DFT results

[WC] strontium orthostannate (Sr2SnO4) in Cmce, orthorhombic, tin-site gallium, 1 in every 4 substituted: theoretical largest gap near EF = 2.893 eV, theoretical energy gap between occupied and unoccupied states = 0.000 eV; vs experiment: undoped Sr2SnO4 (Cmce): optical gap = 4.6 eV (roughly, at an unstated temperature, by optical absorption)
[B3LYP] strontium stannate (SrSnO3) in Imma, orthorhombic, tin-site palladium, 1 in every 6 substituted: theoretical largest gap near EF = 3.369 eV, theoretical energy gap between occupied and unoccupied states = 3.369 eV; vs experiment: undoped SrSnO3 (perovskite, Pnma): optical gap = 4.06 eV
[HISS] SnHfGe2O7 in C2, Ga substituting for Ge, 16.7% Ga: theoretical largest gap near EF = 1.842 eV, theoretical energy gap between occupied and unoccupied states = 1.746 eV, cell spin magnetic moment = 1 μB, maximum local spin moment = 0.247 μB
[DFT-r2SCAN] Na2FeBr4 in Cmmm, Cl substituting for Br (4-fold site), 1 in 16: theoretical largest gap near EF = 1.171 eV, theoretical energy gap between occupied and unoccupied states = 1.171 eV